At the PET-OMAD-S (machine-learned potential) level, tetragonal SrC2 (I4/mmm) (-3% uniaxial strain along [110]) (remark: without LO-TO splitting) shows a top optical phonon of 1855 cm-1. Experiment gives unstrained SrC2 (I4/mmm) a highest zone-centre phonon of 1850 cm⁻¹ (powder). At the PET-OMat-S (machine-learned potential) level, rhombohedral ScBiTi₂O₆ (R3, rhombohedral) (remark: without LO-TO splitting) shows a top optical phonon of 519 cm-1. According to SevenNet-0 (machine-learned potential), tetragonal MgLaAlO₄ (I4mm, tetragonal) (remark: without LO-TO splitting) has a top optical phonon of 814 cm-1. At the r2SCAN level, B2 nickel monoaluminide (remark: without LO-TO splitting) shows a top optical phonon of 310 cm-1. At the PET-OMAD-S (machine-learned potential) level, tetragonal Zn₃SeTe₂ (I4/mmm, tetragonal) (remark: without LO-TO splitting) shows a top optical phonon of 160 cm-1. At the PBEsol level, hexagonal Re (rhenium) (P6₃/mmc, hexagonal) (uniaxial [0001] strain of +3%) (remark: without LO-TO splitting) shows a top optical phonon of 157 cm-1. According to SevenNet-l3i5 (machine-learned potential), monoclinic HfZrTi₂N₄ (C2/m, monoclinic) (remark: without LO-TO splitting) has a top optical phonon of 536 cm-1. At the PBEsol level, PbGe3Se8 (Cmmm) (remark: without LO-TO splitting) shows a top optical phonon of 195 cm-1. According to PET-OMat-S (machine-learned potential), tetragonal RuCuAl₄ (P4/nmm, tetragonal) ((001) in-plane biaxial strain of +1%) (remark: without LO-TO splitting) has a top optical phonon of 314 cm-1. According to PBE, trigonal WNb₂ (P-3m1, trigonal) ((0001) in-plane biaxial strain of +0.5%) (remark: without LO-TO splitting) has a top optical phonon of 213 cm-1. According to PBEsol, trigonal K₂GeF₆ (potassium fluorogermanate) (P-3m1, trigonal) (+1% [0001] uniaxial strain, lateral dimensions fixed) (remark: without LO-TO splitting) has a top optical phonon of 580 cm-1. Experimentally, unstrained K2GeF6 (P-3m1) has a highest zone-centre phonon of 630 cm⁻¹ (powder, Raman). At the LDA level, γ-molybdenum monocarbide (P-6m2, hexagonal) (+1% [0001] uniaxial strain, lateral dimensions fixed) (remark: without LO-TO splitting) shows a top optical phonon of 612 cm-1.